First-principles data

r²SCAN gives Zn2Al (P63/mmc) a density of 5.79 g/cc, a cohesive energy Ec of 2.13 eV atom⁻¹ and an electronic density of states at the Fermi level N(EF) of 0.348 per eV per atom.
r²SCAN+rVV10 predicts that tetragonal Al2Zn2Sr (I4/mmm, No. 139) has a mean atomic volume of 20.1 A^3/atom.
r²SCAN gives tetragonal AlInAg4Ho2 (P4/mmm, No. 123) a formation energy per atom of -0.38 eV atom⁻¹.
When RbHfF5 (P21/c) is measured, the volume is 14.90 Å³/atom (diffraction). r²SCAN predicts that RbHfF5 (P212121) has a mean atomic volume of 17.1 A^3/atom.
a calculation of effective masses (r²SCAN on HSE06's structure, without spin-orbit coupling) predicts that orthorhombic TaBa2O3N (Immm, No. 71) (remark: or more) has an electron effective mass in the heaviest direction of 50 m_e.
r²SCAN gives CaPt4Si4 (I4/m) a density of 9.70 g/cc, a signed distance to the hull of all other phases (positive above) of 23 meV atom⁻¹, a cohesive energy Ec of 5.68 eV atom⁻¹ and an electronic density of states at the Fermi level N(EF) of 0.19 per eV per atom.
r²SCAN gives tetragonal Zn2PdNi (I4/mmm, No. 139) a density of 9.58 g/cc, a signed distance to the hull of all other phases (positive above) of 36 meV atom⁻¹, a cohesive energy Ec of 3.31 eV atom⁻¹ and an electronic density of states at the Fermi level N(EF) of 0.24 per eV per atom.
Boltzmann equation in PET-MAD, on a structure that the potential relaxed and DFT didn't predicts that monoclinic ZnCsSb2 (P21/c, No. 14) (temperature: 300) has a κC/(κP + κC) at 300 K (phonon BTE, ML potential) of 20 %, a four-phonon scattering fraction for heat-carrying phonons at 300 K (BTE, MLIP) of 20 % and a phonon mean free path at 50% cumulative lattice thermal conductivity at 300 K (BTE, machine-learning potential) of 12.7 nm.